We ran SCAN on Mo5B2Si (T2) and found that its calculated energy gap is 0.00 eV. When it is measured, the band gap is 0 eV (a metal, no gap). We ran DFT (PBE) on TaFe2 (Fd-3m) (on the lattice of ZrFe2) and found that its net magnetic moment μ is 0.95 μB per atom. We ran DFT (PBE) on HfMn6Sn6 (P6/mmm) (FM) and found that its net magnetic moment μ is 1.01 μB per atom. When InGa2Al3P6 (Pm) (+1.5% biaxial strain parallel to (010)) is calculated with HSE06@PBE, the calculated energy gap is 2.09 eV. When YMgGe (Cmcm) is calculated with DFT (PBE), the calculated density is 4.555 g/cm^3, the average nearest-neighbor distance is 2.871 Å, the unit-cell edge length a is 4.230 Å, the cell parameter along the b axis is 10.62 Å, the c-axis lattice parameter is 6.030 Å and the Mg-site bond length averaged over the 10 nearest neighbours is 3.083 Å. When ScLuAl2O6 (Pmma) (P = 2 GPa) is calculated with DFT (PBE), the unit-cell edge length a is 7.455 Å, the cell parameter along the b axis is 5.168 Å, the c-axis lattice parameter is 5.109 Å, the calculated density is 6.241 g/cm^3, the average nearest-neighbor distance is 1.936 Å and the minimum first-shell coordination distance d_min of O is 1.871 Å. When TiSiO4 (Cmmm) (on the lattice of SnSiO4) is calculated with SCAN, the calculated energy gap is 1.33 eV. We ran DFT (PBEsol) on ScBi2GaO6 (R-3) (-3% biaxial strain in the (0001) plane) and found that its average electron effective mass is 0.42 m0. When PbSnO2S (P4/mmm) is calculated with DFT (PBEsol), the polycrystalline shear modulus in the Voigt-Reuss-Hill approximation is 57.26 GPa, the E_VRH is 144.6 GPa, the elastic constant C11 is 236.7 GPa, the elastic constant C12 is 84.22 GPa, the elastic constant C13 is 32.39 GPa and the elastic constant C33 is 167.9 GPa. When Ge3Si3N8 (Imm2) (+1% biaxial strain in the (001) plane) is calculated with GLLB-SC, the calculated energy gap is 3.76 eV. We ran MACE-MPA-0 (machine-learned potential) on Mg2Cu2SiGeO8 (Imm2) (+2.4% biaxial strain parallel to (100)) and found that its E_strain is 11.11 meV per atom and its average in-plane normal stress (+ tensile, − compressive) is 7.113 GPa. When HfTi2C2N (P-3m1) is calculated with PET-OMAD-S (machine-learned potential), the polycrystalline shear modulus in the Voigt-Reuss-Hill approximation is 176.3 GPa, the E_VRH is 427.2 GPa, the elastic constant C11 is 475.1 GPa, the elastic constant C12 is 128.8 GPa, the elastic constant C13 is 140.9 GPa and the elastic constant C33 is 450.2 GPa. When Hf4GaN3 (P6_3/mmc) is calculated with DFT (PBEsol), the volume is 13.2 Å³ per atom. We ran PBE+U on Eu2Sm9Fe4In9 (Cmmm) and found that its E_form is -0.26 eV per atom. We ran DFT (PBEsol) on CuAu-I-type Ga2AsSb (ε_biax = +2.4% in the (001) plane, all other strains zero) (remark: without LO-TO splitting) and found that its highest Γ-point phonon frequency is 227 1/cm. We ran rev-vdW-DF2 on Fe2SeTe (P4mm) (-2.4% biaxial strain parallel to (001)) and found that its density of electronic states g(E) within roughly 0.2 eV on either side of the Fermi level is 0.703 states/eV per atom, its average electron speed at the Fermi level is 2.752 10⁵ m/s, its near-EF spin polarization is 3.00 %, its largest on-site spin moment is 1.799 μ_B, its E_strain is 12.01 meV per atom and its average in-plane normal stress (+ tensile, − compressive) is -4.298 GPa. We ran DFT (PBEsol) on InGaMgO4 (R3m) (-0.5% uniaxial strain along [0001]) and found that its average electron effective mass is 0.24 m0. We ran revPBE on a 2D slab of Ge2SSe (remark: doubtful: it relaxed to a cell whose proportions differ from the given one's by over 8%) and found that its electron affinity is 3.28 eV. When YSc2GaN4 (P4/mmm) is calculated with DFT (PBE), the volume is 12.1 Å³ per atom. We ran DFT (PBE) on FePt2Ni4 (R-3m) (-1.6% biaxial strain in the (0001) plane) and found that its density of electronic states g(E) within roughly 0.2 eV on either side of the Fermi level is 1.332 states/eV per atom, its near-EF spin polarization is -71.81 %, its largest on-site spin moment is 2.867 μ_B, its E_strain is 8.819 meV per atom and its average in-plane normal stress (+ tensile, − compressive) is -7.309 GPa. We ran r2SCAN meta-GGA on PbCr2SnO6 (P4mm) (remark: doubtful: it includes the strain energy of another functional's geometry) and found that its E_form is -1.74 eV per atom. When La2AgZnSb4 (P-4m2) is calculated with PET-OMAD-S (machine-learned potential), the E_form is -0.71 eV per atom. When CsAgF3 perovskite (I4/mcm) (under uniaxial strain of +1.5% in the [110] direction) is calculated with DFT (PBE), the unit-cell edge length a is 6.513 Å, the c-axis lattice parameter is 8.913 Å, the calculated density is 5.238 g/cm^3, the average nearest-neighbor distance is 2.316 Å, the minimum first-shell coordination distance d_min of Ag is 2.096 Å and the maximum first-shell bond length around silver is 2.347 Å. As measured, unstrained CsAgF3 (I4/mcm) has a = 6.489, c = 8.52 Å (powder, X-ray diffraction). When Cd2Si2P3I3 (Cm) is calculated with DFT-LDA, the volume is 23.8 Å³ per atom. We ran r2SCAN meta-GGA on RuPd2Ni3Si3 (Amm2) (remark: doubtful: it includes the strain energy of another functional's geometry) and found that its E_form is -0.56 eV per atom. We ran r2SCAN meta-GGA on Li2AlInTe4 (I-4) and found that its hole effective mass (harmonic mean over directions) is 0.491 m0. When LuNbO4 (P2/c) (+0.75% biaxial strain in the (001) plane) is calculated with MACE-MPA-0+D3(BJ) (machine-learned potential), the volume is 11.9 Å³ per atom. When Al5P3As2 (I-4m2) (-0.75% biaxial strain in the (110) plane) is calculated with r2SCAN meta-GGA, the unit-cell edge length a is 3.931 Å, the c-axis lattice parameter is 27.55 Å, the calculated density is 2.947 g/cm^3, the average nearest-neighbor distance is 2.395 Å, the minimum first-shell coordination distance d_min of Al is 2.378 Å and the maximum first-shell bond length around aluminum is 2.433 Å. When In2ScGaO6 (R3) (under uniaxial strain of -2.4% in the [11-20] direction) is calculated with PET-OMat-S (machine-learned potential), the volume is 12.0 Å³ per atom. When Pb2SeTe (R-3m) is calculated with DFT (PBEsol), the volume is 30.6 Å³ per atom. When VPtSi (F-43m) (at the lattice parameters of VNiSi) is calculated with DFT (PBEsol), the ΘD (elastic) is 309.3 K. We ran DFT (PBE) on wurtzite GaN (P63mc) and found that its calculated smallest valence-to-conduction band gap at the same k-point is 1.948 eV. Measurements on it find a band gap of 3.5 eV (bulk).